Within PBE, tetragonal Ba3SnTi2O9 (P4/mmm) ((100)-plane biaxial strain: -0.5%) is found to have a cell parameter along the c axis of 12.13 Å, a volumetric mass density of 6.352 g/cm^3, an average nearest-neighbour interatomic distance of 2.172 Å, a minimum first-shell coordination distance d_min of Sn of 2.029 Å, a longest Sn bond length in the first coordination shell of 2.122 Å and a strain along the (100) plane normal of 0.356 %.
Within TPSS, orthorhombic Cu2GeP2Cl2 (Fmm2) is found to have a calculated energy band gap of 0.00 eV.
trigonal TaSiC2 (P3m1) (under biaxial strain of +1.5% in the (0001) plane, other dimensions fixed) was studied in r2SCAN+SOC, where its calculated energy band gap equals 0.00 eV.
orthorhombic Pb3ZrRu2O9 (Cmmm) was studied in SevenNet-0 (machine-learned potential) (remark: without LO-TO splitting), where its highest Γ-point phonon frequency equals 725 cm^-1.
orthorhombic SnGeSi2O8 (Imm2) (ε_[010] = +1.5%, uniaxial) was studied in rSCAN, where its average electron effective mass equals 0.32 m_0.
SrInGe (Pnma) (+3% uniaxial strain along [100]) was studied in PBEsol, where its mean atomic volume equals 26.6 Å3/atom.
Within PET-OMat-S (machine-learned potential), cubic Cs2HgTiF6 (Fm-3m) (external pressure of 3 GPa) is found to have a mean atomic volume of 20.8 Å3/atom.
rhombohedral KAsO2 (R-3m) was studied in PBE, where its calculated energy band gap equals 0.52 eV.
orthorhombic Zr2GeSiSe8 (Pmmm) was studied in MACE-MPA-0 (machine-learned potential), where its E_f equals -0.58 eV/atom.
rhombohedral PbAl2TiO6 (R32) (external pressure of 6 GPa) was studied in PBE, where its calculated energy band gap equals 0.77 eV.
Within r2SCAN, rhombohedral Ag2F3 (R-3c) (remark: doubtful: it includes the strain energy of another functional's geometry) is found to have an E_f of -1.20 eV/atom.
Within PBE, tetragonal Ba2SrHf3O9 (P4/mmm) is found to have an average electron effective mass of 0.48 m_0.
MgZn3O4 (P3m1) (+1% biaxial strain in the (0001) plane) was studied in HSE06@PBE, where its calculated min. direct gap equals 2.989 eV. When Mg0.25Zn0.75O (alloy, wurtzite, P63mc) is measured, the band gap is 3.8 eV (film, 300 K, optical absorption).
tetragonal Lu6ZnSnC2 (P4/mmm) was studied in PET-MAD-S 1.6 (machine-learned potential), where its E_f equals -0.65 eV/atom.
monoclinic Sb2Ga2PAs3 (Pm) was studied in PBEsol, where its avg. NN distance at the Sb site (4 neighbors) equals 2.883 Å.
Within GW (G₀W₀@PBE), orthorhombic GeS is found to have a calculated min. direct gap of 1.562 eV. Measurements on GeS (Pnma) find a smallest direct gap of 1.7 eV (single crystal, 20 K, photoreflectance).
Within TPSS, tetragonal KNi2PBr (I4mm) (external pressure of 1 GPa) is found to have a near-Fermi-level density of states (DOS, window half-width ≈ 0.2 eV) of 0.678 states/eV per atom.
Within PBEsol, CoAs2 (P21/c) is found to have a unit cell dimension a of 5.854 Å, a lattice constant b of 5.809 Å, a cell parameter along the c axis of 5.912 Å, a volumetric mass density of 7.688 g/cm^3, an average nearest-neighbour interatomic distance of 2.310 Å and an angle β between the conventional lattice vectors a and c of 116.2 deg. In experiments on CoAs2 (P21/c), a = 5.911, b = 5.868, c = 5.959 Å (powder, on the paper's own axes) and the density is 7.2 g/cm³.
C2GeSi5 (Cm) was studied in PBEsol, where its volumetric mass density equals 3.259 g/cm^3, its average nearest-neighbour interatomic distance equals 1.910 Å, its unit cell dimension a equals 7.073 Å, its lattice constant b equals 7.038 Å, its cell parameter along the c axis equals 4.856 Å and its angle β between the conventional lattice vectors a and c equals 91.86 deg.
orthorhombic MnAs (Pnma) ((001)-plane biaxial strain: -1.5%) was studied in PBEsol, where its longest As bond length in the first coordination shell equals 2.535 Å and its strain along the (001) plane normal equals 1.298 %.
κ-Al2O3 ((010)-plane biaxial strain: -2.4%) was studied in PBE, where its calculated min. direct gap equals 5.002 eV. In experiments on unstrained Al2O3 (sapphire, R-3c), the band gap is 9.0 eV.
rhombohedral ordered Ge0.125Si0.875 (R3) ((0001)-plane biaxial strain: -3%) was studied in PET-OMat-S (machine-learned potential), where its elastic strain energy equals 17.77 meV atom⁻¹ and its mean in-plane stress (negative in compression) equals -5.102 GPa.
Within HSE06, monoclinic MnZnTe2 (Cm) is found to have a calculated energy band gap of 2.24 eV. In the lab, MnZnTe2 (alloy, F-43m) shows an optical gap of 2.0 eV (UV-vis-NIR absorption edge).
Within PBE, rutile-type ZrO2 (P4_2/mnm) is found to have a calculated energy band gap of 3.42 eV. Measurements on ZrO2 (phase not stated) find a band gap of 5.8 eV (gate oxide).